When BeCuO2 (space group I-42d) is calculated with PBEsol, the volume is 9 Å³ per atom.
When Ca3GeS (space group Imma, no. 74) (uniaxially strained by -1.5% along [010]) is calculated with PET-OMat-S+D3(BJ) (machine-learned potential), the volume is 27 Å³ per atom.
We ran PBE on AgCrHfS4 (silver chromium hafnium sulfide) (space group P2/m, no. 10) and found that its largest spin moment on one atom is 3.118 μB.
We ran LDA on B2 NiAl (space group Pm-3m) and found that its density of states within about 0.2 eV of the Fermi level is 0.394 states/eV per atom, its mean Fermi velocity is 7.462 10⁵ m/s, its shear modulus (Hill average) is 82.84 GPa, its Young's modulus (Hill average) is 217.0 GPa, its elastic constant C11 is 245.3 GPa and its elastic constant C12 is 162.7 GPa. When it is measured, the shear modulus is 71.5 GPa (B2, 298 K), the Young's modulus is 193 GPa (polycrystal, 295 K), the C11 is 204.6 GPa (single crystal) and the C12 is 143.2 GPa (single crystal).
We ran GW (G0W0 from PBE) on cubic perovskite LAO (-2.25% (001) biaxial strain, out-of-plane dimension fixed) and found that its computed smallest direct gap is 4.679 eV. In the lab, unstrained LaAlO3 (R-3c) shows a band gap of 5.6 eV (single crystal, optical measurement).
When LiCl (space group P63mc) (-0.8% uniaxial strain along [0001]) is calculated with PBE0, the computed smallest direct gap is 8.014 eV. As measured, unstrained LiCl (rock salt, Fm-3m) has a band gap of 9.4 eV (mostly low-temperature values).
When In3As2Sb (space group I-4m2, no. 119) is calculated with B3LYP, the computed smallest direct gap is 0.456 eV.
We ran TPSS on ordered In0.6Ga0.4As (space group R3m, no. 160) (+1.6% biaxial strain parallel to (11-20)) and found that its computed band gap is 0.0 eV.
We ran LDA on Ga6AlSb7 (space group Imm2) (at 6 GPa) (remark: doubtful) and found that its mean electron effective mass is 0.13 electron masses.
We ran Stillinger-Weber (force field) on Cd5Hg3S7Se (space group R3m, no. 160) (uniaxially strained by +4.5% along [0001]) and found that its energy relative to the unstrained cell is 14.89 meV/atom and its uniaxial stress, positive in tension is 4.220 GPa.
We ran r2SCAN+D4 on sulfur (space group P3121, no. 152) and found that its volume is 25 Å³ per atom. As measured, S (Fddd) has a volume of 25.32 Å³/atom (diffraction).
When FeB-type titanium monosilicide (space group Pnma, no. 62) (external pressure of 10 GPa) is calculated with MS2, the density of states within about 0.2 eV of the Fermi level is 0.252 states/eV per atom.
When ZrVO4 (space group Pmc21) (on the lattice of TiVO4) is calculated with r2SCAN, the density of states within about 0.4 eV of the Fermi level is 0.123 states/eV per atom, the spin polarisation near the Fermi level is 99.43 % and the largest spin moment on one atom is 0.762 μB.
We ran GW (G0W0 from PBE) on Sn2Ge2SeTe3 (space group Pm, no. 6) (+1% biaxial strain parallel to (001)) and found that its computed smallest direct gap is 0.800 eV.
We ran PBE on ZrMo3Fe3Ge6 (zirconium molybdenum iron germanide) (space group Cmm2, no. 35) (shear strain of +1.2% between the [010] and [100] directions) (remark: not the ground state) and found that its net magnetic moment is 0.5 μB per atom.
We ran PBE on V2CB (space group P4/mmm, no. 123) and found that its formation energy is -0.5 eV per atom.
We ran PBE+D3(BJ) on WVS2Se2 (space group P-6m2, no. 187) and found that its formation energy is -0.8 eV per atom.
When ordered Ti0.5Zr0.5S2 (space group P3m1, no. 156) is calculated with PBE+D3(BJ), the volume is 20 Å³ per atom.
We ran PBEsol on ZrTi2VSi4 (space group Pmmm) (at 20 GPa) and found that its volume is 13 Å³ per atom.
We ran PBEsol on ScIn2GaO6 (scandium indium gallium oxide) (space group R3, no. 146) (+1.5% biaxial strain parallel to (0001)) and found that its strain normal to the (0001) plane is -1.449 %.
We ran PBEsol on La2ReO5 (lanthanum rhenium oxide) (space group I4/m, no. 87) and found that its volume is 15 Å³ per atom.
We ran WC on Sn2GeSb (space group Cm, no. 8) and found that its density of states within about 0.2 eV of the Fermi level is 0.450 states/eV per atom and its mean Fermi velocity is 9.359 10⁵ m/s.
When Sb2SeTe2 (space group R3m, no. 160) is calculated with PBE+D3(BJ)+SOC (remark: doubtful: it includes the strain energy of another functional's geometry), the formation energy is -0.2 eV per atom.
When La2FeGaO6 (lanthanum iron gallium oxide) (space group P4/mmm, no. 123) is calculated with PBEsol, the density is 7.369 g/cm³, the mean distance to the nearest neighbour is 2.064 Å, the lattice constant a is 3.819 Å, the lattice constant c is 7.715 Å and the mean distance from the Ga site to its 6 nearest neighbours is 1.925 Å.
We ran Stillinger-Weber (force field) on ordered Hg0.5Zn0.5S (space group P63mc, no. 186) (at the lattice parameters of HgZnSe2) and found that its elastic constant C44 is 25.61 GPa, its Poisson's ratio (Hill average) is 0.273, its longitudinal speed of sound in a polycrystal is 4.133 km/s, its transverse speed of sound in a polycrystal is 2.308 km/s and its elastic Debye temperature is 260.7 K.
When 2H-tungsten ditelluride (space group P63/mmc, no. 194) is calculated with rev-vdW-DF2, the mean electron effective mass is 0.46 electron masses.
When wurtzite cadmium telluride (space group P63mc, no. 186) is calculated with GW (G0W0 from PBE), the computed band gap is 1.6 eV. In experiments on CdTe (wurtzite, P63mc), the band gap is 1.53 eV (nanostructure, micro-photoluminescence).
When ordered MnS0.5Se0.5 (space group P-6m2, no. 187) (external pressure of 20 GPa) is calculated with PBE, the mean Fermi velocity is 2.674 10⁵ m/s and the largest spin moment on one atom is 2.077 μB.
We ran PBE0@PBE on SnGeO4 (space group Pmn21) (+2% uniaxial strain along [100]) and found that its computed band gap is 3.4 eV.
We ran r2SCAN+D3(BJ) on arsenic triiodide (space group R-3, no. 148) and found that its hole mass (harmonic mean over directions) is 1.334 m_e.
When WMoS3Se (space group P3m1, no. 156) (uniaxially strained by +1.5% along [1-100]) is calculated with GFN1-xTB (tight binding), the hole mass (harmonic mean over directions) is 0.767 m_e, the energy relative to the unstrained cell is 1.958 meV/atom and the uniaxial stress, positive in tension is 2.326 GPa.
When In4TeSe2S (space group P3m1, no. 156) is calculated with MACE-MPA-0+D3(BJ) (machine-learned potential), the elastic constant C44 is 7.21 GPa and the Poisson's ratio (Hill average) is 0.310.